DFT results

hexagonal europium gold silicide (EuAuSi) in P6$_3$/mmc was studied in r²SCAN, where its ΔH$_f$ equals -0.76 eV per atom. In the lab, KVO3 (Pbcm) shows a band gap of 3.1 eV (powder, 295 K, diffuse reflectance). orthorhombic potassium vanadium oxide (KVO$_3$) in Pbcm was studied in r2SCAN+rVV10, where its computed smallest direct gap equals 3.44 eV. Within r2SCAN+U, Ba4Fe2O7 in C2/m is found to have a ΔH$_f$ of -2.51 eV per atom. Within r2SCAN+U, Li2FeO3 in Fdd2 is found to have a decomposition energy (negative if stable) of 2 meV per atom. NiBe7B2 in I4/mmm was studied in r²SCAN, where its cell volume per atom equals 8.1 A^3/atom. Within r2SCAN+rVV10, rhombohedral titanium niobium selenide (TiNbSe$_4$) in R3m (remark: the magnetic order is undecided) is found to have a magnetic moment of 0.14 Bohr magnetons per atom. Within GGA-PBE, monoclinic BaO$_2$C$_2$N$_2$ in P2$_1$/m is found to have a magnetic moment of 0.00 Bohr magnetons per atom. monoclinic NiNa$_2$IO$_6$ in C2/c was studied in r2SCAN+U, where its cell volume per atom equals 11.8 A^3/atom. Within r2SCAN+U, monoclinic HfNi$_3$B$_2$O$_8$ in P2$_1$/c is found to have a D$_{calc}$ of 6.26 g cm⁻³ and a decomposition energy (negative if stable) of 85 meV per atom. antifluorite Rb$_2$O was studied in r2SCAN+rVV10, where its compression modulus equals 30 GPa. Within r2SCAN+rVV10, orthorhombic rubidium chromium telluride (Rb$_2$Cr$_3$Te$_4$) in Ibam is found to have a magnetic moment of 1.33 Bohr magnetons per atom. rhombohedral Zr$_2$Pd$_3$AgIn$_2$ intermetallic in R3m was studied in r²SCAN, where its compression modulus equals 141 GPa. orthorhombic ZrTa$_2$ReOs$_2$ intermetallic in Pmma was studied in r²SCAN, where its cell volume per atom equals 16.5 A^3/atom. Within r2SCAN+rVV10, CaMg4ZnP4 in P3m1 is found to have a D$_{calc}$ of 2.77 g cm⁻³, a decomposition energy (negative if stable) of 12 meV per atom and an atomisation energy per atom of 3.43 eV per atom. cubic cesium lithium scandium chloride (Cs$_2$LiScCl$_6$) in Fm-3m was studied in r²SCAN, where its magnetic moment equals 0.00 Bohr magnetons per atom. Within r2SCAN+rVV10, KCl3 in Pnma is found to have a ΔH$_f$ of -1.28 eV per atom.